Computed values

## C2 Cr2 Ti1 W1 (P4mm)
DFT-LDA results
remark: doubtful: it includes the strain energy of another functional's geometry
ΔHf: -0.35 eV atom⁻¹

## InS (R3m)
PBE+D3 results
cell volume per atom: 26.5 Å³ per atom
observed: InS (Pnnm): volume = 23.29 Å³/atom (diffraction)

## Fe3 O6 Te1 (R3)
HSE06 hybrid DFT results
largest atomic spin magnetic moment: 4.154 Bohr magnetons

## full-Heusler VFe2Al, [001] axis strained uniaxially by -1.5%
PET-OMat-S (machine-learned potential) results
remark: without LO-TO splitting
top zone-centre optical mode: 388 cm⁻¹

## Hf1 N4 Ti1 Zr2 (Cccm)
DFT (PBEsol) results
DOS near EF (about ±0.4 eV): 0.350 states/eV per atom
energy relative to the ordered I4/mmm structure: -8.631 meV atom⁻¹

## Al2 Ni1 Ru1 (P4/mmm)
SevenNet-0 (machine-learned potential) results
ΔHf: -0.73 eV atom⁻¹

## AgGaSTe (R3m)
PET-MAD-S 1.6+D3(BJ) (machine-learned potential) results
C44: 8.15 GPa

## Al1 Ga2 O6 Sc1 (R3)
MACE-MPA-0+D3(BJ) (machine-learned potential) results
shear modulus (VRH average): 92.05 GPa
Hill-averaged Young's modulus: 239.3 GPa
C11: 360.3 GPa
C12: 165.6 GPa
C13: 117.7 GPa
C33: 291.2 GPa

## Ge1 Si1 (P3m1)
HSE06@PBE results
calculated electronic band gap: 0.90 eV
observed: Si0.5Ge0.5 (alloy, amorphous): optical gap = 1.45 eV (film, hydrogenated a-Si,Ge:H, about 50 at.% Ge, glow discharge, Tauc plot)

## S2 Se6 Ta1 W3 (P3m1)
PBE+D3(BJ) results
cell volume per atom: 19.5 Å³ per atom

## Cu1 Ir1 Ni1 (P3m1)
r2SCAN meta-GGA results
net magnetization: 0.33 Bohr magnetons per atom

## Al2 Ga3 N6 Sc1 (P3m1)
PET-OMAD-S (machine-learned potential) results
shear modulus (VRH average): 86.14 GPa
Hill-averaged Young's modulus: 222.3 GPa
C11: 309.6 GPa
C12: 121.7 GPa
C13: 99.77 GPa
C33: 328.0 GPa